Formula; Space group; System; Method; Remark; Result; experiment
KInS2; I4/mcm; -; HSEsol; -; formation energy -1.05 eV/atom; -
thallous hexafluorophosphate; R-3, #148; -; r2SCAN; -; volume 14.4 Å³/atom; TlPF6 (Pa-3): volume 15.64 Å³/atom (diffraction)
Pt2Rh10As3; Cmmm, #65; -; r2SCAN; -; "density 12.17 g/cm³; energy above competing phases 74 meV/atom; cohesive energy 5.21 eV/atom; states at Fermi level 0.97 per eV per atom"; -
Zr3Ba2O8; C2/m, #12; -; r2SCAN; -; "density 5.19 g/cm³; energy above competing phases 91 meV/atom; cohesive energy 6.91 eV/atom"; -
OsWTa; P4mm, #99; -; r2SCAN; -; formation energy -0.14 eV/atom; -
defect chalcopyrite zinc gallium sulfide; -; -; a fit to the RPA's screening (on r²SCAN's bands); -; inverse range of the screening 1.27 Å⁻¹; -
Mg2GdCa; Fm-3m, #225; -; PBE; -; bulk modulus 31 GPa; -
Mn2NaSbTe; I41md, #109; -; r²SCAN+rVV10; -; volume 26.8 Å³/atom; -
AlB2-type uranium diboride; -; -; r2SCAN; the magnetic order is undecided; magnetic moment 0.40 μB/atom; -
Cs3NiO6; Imma, #74; -; r²SCAN+U; -; magnetic moment 0.30 μB/atom; -
K2HfO3; P63/mcm; -; r2SCAN; -; formation energy -2.63 eV/atom; -
elpasolite GaKCs2F6; -; -; PBE; -; formation energy -2.81 eV/atom; -
Al2RbI7; Fdd2, #43; -; PBE; -; formation energy -0.88 eV/atom; -
Ta9W5Rh2; I4/mmm; -; PBE; -; "density 16.84 g/cm³; cohesive energy 8.13 eV/atom; states at Fermi level 0.56 per eV per atom"; -
VBa2O4; I4/mmm, #139; -; r²SCAN+U; -; lead of parallel spins over the best other order -52 meV per magnetic atom; -
KNiF4; Pbam; -; r²SCAN+rVV10; -; formation energy -2.42 eV/atom; -
Mn3Pr4GeO12; P-1, #2; -; r²SCAN+U; 4f moments left out; magnetic moment 0.65 μB/atom; -
MnThAsN; P4/nmm, #129; -; r2SCAN; -; magnetic moment 0.00 μB/atom; -
K2CoSe2; Ibam; -; r2SCAN; -; "largest atomic moment 2.30 μB; magnetisation 0.00 T; lead of parallel spins over the best other order -104 meV per magnetic atom"; -
RuCuBa2O6; I4/mmm, #139; -; r2SCAN; -; "density 6.77 g/cm³; cohesive energy 5.00 eV/atom; states at Fermi level 0.54 per eV per atom"; -
Bi3Mn2Sb3O14; R-3m; -; r²SCAN+U; -; "density 7.68 g/cm³; energy above competing phases -9 meV/atom"; -
CrFe3Sr4O8; I4/mmm, #139; -; r2SCAN; -; "density 5.30 g/cm³; energy above competing phases 88 meV/atom; cohesive energy 5.27 eV/atom; states at Fermi level 0.03 per eV per atom"; -
TcInO4; I41/a, #88; -; r2SCAN; -; electronic permittivity by r2SCAN 9.23; -
NaCaYF6; P3; -; HSE06; -; formation energy -3.93 eV/atom; -
CrFe2GaGe2; Amm2; -; r2SCAN; the magnetic order is undecided; magnetic moment 0.00 μB/atom; -
TcKF6; R-3m, #166; -; r2SCAN; -; density 3.46 g/cm³; -
SnCsI2Cl; P4/mmm, #123; -; HSE06; -; calculated band gap 0.68 eV; -
Mg3Ti4V2N9; I41/a; -; r2SCAN; -; "density 4.79 g/cm³; energy above competing phases 17 meV/atom; cohesive energy 5.79 eV/atom; states at Fermi level 0.15 per eV per atom"; -
Nb2EuKO6; Imm2, #44; -; r2SCAN; -; "density 6.09 g/cm³; energy above competing phases -30 meV/atom; cohesive energy 6.25 eV/atom; states at Fermi level 0.23 per eV per atom"; -
K2ZnMnF6; P4/mmm; -; r²SCAN+U; -; mean voltage of taking out all its K 4.91 V; -
tribarium diarsenate; R-3m, #166; gap: HSE06, wavelength: 589, thickness: 500; r²SCAN with independent particles and HSE06's gap; -; electronic permittivity by independent particles 3.22; -
IrNb2B2; Cmmm, #65; -; PBE; -; formation energy -0.69 eV/atom; -